First-principles data

We ran HSE06 on BaLaMgRuO6 [I-4] and found that its calculated minimum direct band gap is 2.60 eV.
When cubic PtGeTe [P213] is calculated with HSE06, the calculated minimum direct band gap is 0.87 eV and the calculated E_g^SOC is 0.51 eV.
We ran HSE06 on rhombohedral calcium zirconium trioxide [R3c] and found that its calculated minimum direct band gap is 6.18 eV.
We ran HSE06 on tetragonal Hg2GeSiP4 [I-4] and found that its calculated minimum direct band gap is 1.42 eV and its calculated E_g^SOC is 1.41 eV.
When monoclinic Ca3MoO6 [P21/c] is calculated with HSE06, the calculated minimum direct band gap is 4.00 eV and the calculated E_g^SOC is 3.80 eV.
When tetragonal TiSn2O4 [P42/mbc] is calculated with HSE06, the calculated minimum direct band gap is 1.95 eV. As measured, it has a band gap of 1.5 eV (powder, surface photovoltage spectroscopy).
When orthorhombic Dy2HfS5 [Pnma] is calculated with HSE06 (remark: 4f levels left out), the calculated minimum direct band gap is 2.00 eV.
When ZnBe2Te3 [Imm2] is calculated with r2SCAN, the calculated minimum direct band gap is 2.57 eV.
We ran HSE06 on orthorhombic LiBe4P3 [Cmcm] and found that its calculated minimum direct band gap is 2.13 eV, its density ρ is 2.14 g/cm³ and its energy relative to competing phases is -8 meV/atom.
When tetragonal C5N4 [I-4] is calculated with HSE06, the calculated minimum direct band gap is 6.29 eV.
When orthorhombic TlICl4 [Fddd] is calculated with HSE06, the calculated minimum direct band gap is 3.16 eV.
When Au2O3 [Fdd2] (no spin) is calculated with r2SCAN0, the calculated minimum direct band gap is 3.97 eV and the density ρ is 11.36 g/cm³. As measured, Au2O3 (Fdd2) has a density of 11.33 g/cm³.
We ran HSE06 on Cd4Al6O13 [I-43m] and found that its calculated minimum direct band gap is 4.01 eV and its calculated E_g^SOC is 3.92 eV.
When tetragonal Cs5Te3 [I4/m] is calculated with r2SCAN, the calculated minimum direct band gap is 0.77 eV.
We ran HSE06 on tetragonal Cs2Ag2ZrSe4 [P42/mcm] and found that its calculated minimum direct band gap is 3.10 eV.
We ran HSEsol on chalcopyrite cadmium germanium diphosphide [I-42d] and found that its calculated minimum direct band gap is 1.77 eV, its calculated E_g^SOC is 1.76 eV, its density ρ is 4.69 g/cm³ and its energy relative to competing phases is -16 meV/atom. As measured, CdGeP2 (I-42d) has a band gap of 1.8 eV, a band gap of 1.72 eV (chalcopyrite) and a density of 4.48 g/cm³ (chalcopyrite).